Calculated properties

According to PBEsol, orthorhombic CsAuHgTeSe in Aem2 ((1+1) SL) has a formation energy per atom of -0.47 eV atom⁻¹.
According to BEEF-vdW, tetragonal NbPt3 in I4/mmm has a calculated energy band gap of 0.00 eV.
At the PBEsol level, Ta4V2FeRu in P4/mmm (1 + 1 superlattice) shows a cell volume per atom of 14.9 A^3/atom.
According to r²SCAN+rVV10, trigonal Sn2ZnCdTe4 in P3m1 ((2+2) SL) has a crystallographic density D_x of 5.538 g/cc, an average distance from each atom to its closest neighbor of 2.770 Å, a lattice parameter along the a axis of 4.330 Å, a c-axis lattice parameter of 34.19 Å, an average distance from Zn to its 4 nearest neighbors of 2.637 Å and an average distance from Cd to its 4 nearest neighbors of 2.765 Å.
According to PET-MAD-S 1.6 (machine-learned potential), monoclinic BeCu2SiSe2S2 in Pm ((2+2) SL) has a G_VRH of 36.48 GPa, a VRH-averaged elastic modulus E of 94.22 GPa, a ν (Hill average) of 0.291, a polycrystalline longitudinal sound velocity of 5.296 km/s, a polycrystalline shear wave velocity of 2.874 km/s and a Debye temperature from elastic constants of 363.2 K.
According to r2SCAN, cubic Nb6CoRh in Pm-3 ((1+1) SL) has a cell volume per atom of 16.6 A^3/atom.
At the vdW-DF3-opt1 level, orthorhombic platinum silicide (remark: doubtful: it includes the strain energy of another functional's geometry) shows a formation energy per atom of -0.67 eV atom⁻¹. When it is measured, the formation enthalpy is -120 kJ/mol (298.15 K).
According to MACE-MPA-0 (machine-learned potential), rhombohedral ScSbIn2O6 in R3 ((2+2) SL) has a formation energy per atom of -2.05 eV atom⁻¹.
According to PBEsol, tetragonal ordered Sn0.5Ge0.5O2 in P-42_1m ((2+2) SL) has a G_VRH of 105.1 GPa, a VRH-averaged elastic modulus E of 269.2 GPa, a ν (Hill average) of 0.281, a polycrystalline longitudinal sound velocity of 7.258 km/s, a polycrystalline shear wave velocity of 4.004 km/s and a Debye temperature from elastic constants of 601.3 K.
At the MVS level, tetragonal CaLaSe2 in P4/mmm shows a N(E) within ~0.4 eV of E_F of 0.348 states/eV per atom.
At the vdW-DF-C09 level, tetragonal SrLi2O2 in I4_1/amd (remark: doubtful: it includes the strain energy of another functional's geometry) shows a formation energy per atom of -2.32 eV atom⁻¹.
At the r2SCAN level, tetragonal ZrPdCuIn in P4_2/mmc shows a formation energy per atom of -0.52 eV atom⁻¹.
According to HSE06, cubic NbCoSi in F-43m has a lattice parameter along the a axis of 5.559 Å, a crystallographic density D_x of 6.958 g/cc, an average distance from each atom to its closest neighbor of 2.407 Å and an average distance from Co to its 8 nearest neighbors of 2.407 Å.
According to r²SCAN+D3(BJ), a sheet of Sb2S2Te (two layers, parallel, S over Te) has an ionization potential (IP) of 5.95 eV.
According to HSEsol, monoclinic PdCuTe4 in P2/m has a cell volume per atom of 23.6 A^3/atom.
At the vdW-DF2 level, monoclinic Mg3ZnSe2S2 in Pm ((2+2) SL) shows a strong optical absorption onset E_onset at 10 μm⁻¹ of 3.201 eV, a power reflection coefficient at 589 nm of 19.72 %, a refractive index at 589 nm of 2.596, an optical extinction coefficient at a wavelength of 589 nm of 0.054, a refractive index at 193 nm of 2.010 and an optical extinction coefficient at a wavelength of 193 nm of 1.461.